r²SCAN+D3(BJ) gives Ca2N (space group R-3m) (remark: doubtful: it includes the strain energy of another functional's geometry) a formation energy of -0.94 eV atom⁻¹.
HSE06@PBE gives the (1 1 1) surface of fluorite CdF$_2$ (space group Fm-3m) (15.6 Å thick film) a calculated band gap of 5.19 eV. Experimentally, bulk CdF2 (Fm-3m) has a band gap of 8.0 eV (approximate value).
r²SCAN+SOC predicts that the (1 1 0) surface of Na$_2$CdPb (space group F-43m) (8.0 Å thick film) has a density of electronic states g(E) within roughly 0.2 eV on either side of the Fermi level of 0.349 states/eV per atom.
DFT-PBE predicts that the (1 1 0) surface of B2 NiMn (space group Pm-3m) (10.1 Å thick film) has an electron work function of 4.40 eV.
WC gives a neutral phosphorus vacancy (V$_{\mathrm{P}}$) (site 2 of 5) in ordered Ga$_{0.2}$Al$_{0.8}$P (space group Cm) (30-atom simulation cell) a total magnetic moment per cell of 0.982 μ_B and a largest single-site spin moment (m$_{max}$) of 0.113 μ_B.
DFT (LDA) predicts that a neutral oxygen vacancy (V$_{\mathrm{O}}$) in low quartz (SiO$_2$) (in the oxygen-rich limit, using a cell of 27 atoms) (remark: doubtful: it includes the strain energy of another functional's geometry) has a formation enthalpy of 5.78 eV.
DFT (r2SCAN) gives Cs$_2$CrFeCl$_6$ (space group C2/m) (remark: doubtful) a density of electronic states g(E) within roughly 0.4 eV on either side of the Fermi level of 0.315 states/eV per atom and a spin polarization near the Fermi level of 4.36 %.
PBEsol+D3(BJ) predicts that the (0 1 0) surface of InGa$_2$P$_2$As (space group Imm2) (6.0 Å thick film) (remark: doubtful: it includes the strain energy of another functional's geometry) has a surface formation energy of 1.05 J m-2.
DFT (r2SCAN) predicts that a thin film exposing the (001) face of TiSi$_2$ (about 7 Å thick, with tin in place of the outermost silicon) has an electron work function of 4.14 eV.
hybrid DFT (HSE06) predicts that the (001) surface of AlN (space group Fm-3m) (8.1 Å film) has a calculated lowest direct bandgap of 4.312 eV. In the lab, AlN (F-43m) shows a smallest direct gap of 5.93 eV (film, spectroscopic ellipsometry).
PBE+D3(BJ) gives a substitutional antimony impurity at the sulfur site (Sb$_{\mathrm{S}}$) (site 3 of 3) in ordered MoS$_{0.75}$Se$_{1.25}$ (space group P3m1) (1-in-9 replacement) a substitution energy of 2.21 eV.
PBE+D3(BJ) gives a neutral W vacancy (next to 6 S) in TaW3S4Se4 (space group P3m1) (36-atom cell) an average outward displacement of the defect's nearest neighbors of 0.039 Å and a maximum host-atom displacement Δr$_{max}$ of 0.299 Å.
DFT (r2SCAN) gives TaV$_2$MoO$_6$ (space group R3) a net magnetization of 0.30 μB/atom.
DFT-PBE predicts that a neutral H interstitial in AlBN2 (space group P3m1) (36-atom cell) has a calculated largest eigenvalue gap in the neighborhood of the Fermi level of 2.405 eV and a calculated gap between the highest occupied and lowest unoccupied levels of 0.000 eV.
HSE06@PBE predicts that a sheet of delta-GaSe (space group P63mc) (2 layers) has a CBM depth below vacuum of 3.51 eV. Experimentally, GaSe (phase not stated) has an electron affinity of 3.35 eV.
vdW-DF gives LuScSi$_2$O$_7$ (space group C2) (remark: doubtful: it includes the strain energy of another functional's geometry) a formation energy of -3.30 eV atom⁻¹.